* ordered Hf0.25Ti0.25Zr0.5TaGe (P4mm): BLYP theoretical band gap 0.0 eV
* beta-SnS (Cmcm), +2% biaxial strain in the (001) plane: HSE06 maximum first-shell bond length around tin 2.917 Å, ε_zz (z normal to the (001) plane) -1.004 %
* PbAl2MgO6 (R3), on the lattice of MgAl2GeO6: r2SCAN c33 380.9 GPa, c44 135.2 GPa, Hill-averaged Poisson ratio 0.296, longitudinal wave velocity of the polycrystalline aggregate 8.113 km s⁻¹, polycrystalline transverse sound velocity 4.367 km s⁻¹, Debye temperature (elastic) 697.4 K
* Sn2TeO6 (P-31m): r2SCAN+D3(BJ) electron band mass 1.46 mₑ
* ordered Mg0.4Cd0.4Zn0.2S (P1), P1 order with 50% unlike pairs: r2SCAN ΔE relative to the Cm configuration 1.946 meV/atom
* AlB2-type NbB2 (P6/mmm), +3.6% biaxial strain in the (10-10) plane: HSE06 theoretical band gap 0.0 eV [experimental value: unstrained NbB2 (P6/mmm): band gap 0 eV (a metal, no gap)]
* CdSrGeSe4 (Ama2): HSE06 theoretical band gap 2.4 eV [experimental value: band gap 1.9 eV (orthorhombic)]
* Ni2Si (Pnma), -0.75% biaxial strain in the (100) plane: LDA DOS near E_F (about ±0.4 eV) 0.393 states/eV per atom
* AuPtK5O2 (P4/mmm): MACE-MPA-0 (machine-learned potential) minimum optical phonon frequency ω_min at the Γ point (imaginary modes negative) 29.21 cm^-1
* Ag3KCs2O6 (C2/m): r2SCAN mass per unit volume 5.426 g/cm^3, average distance from each atom to its closest neighbor 2.264 Å, a 10.01 Å, lattice parameter b 12.12 Å, c-axis length 8.422 Å, ∠(a, c) of the conventional cell 119.8 °
* rock-salt CdS (Fm-3m), at 7.5 GPa: HSE06 a 5.320 Å, mass per unit volume 6.374 g/cm^3, average distance from each atom to its closest neighbor 2.660 Å, shortest bond length from Cd to its first coordination sphere 2.660 Å, maximum first-shell bond length around cadmium 2.660 Å, volumetric change -7.449 % [experimental value: CdS (Fm-3m) at ambient pressure: a = 5.464 Å (powder); CdS (P63mc) at ambient pressure: density 4.82 g/cm³ (300 K)]
* B2 CaO, at 2 GPa: HSE06+BSE E_b^exc of the direct-exciton ground state 0.375 eV, excitation energy of the lowest-lying bright excitonic state 4.438 eV, refractive index at 589 nm including excitonic effects 2.158 [experimental value: CaO (cubic, Fm-3m) at ambient pressure: refractive index 1.8396 (single crystal, at 589 nm, 298 K)]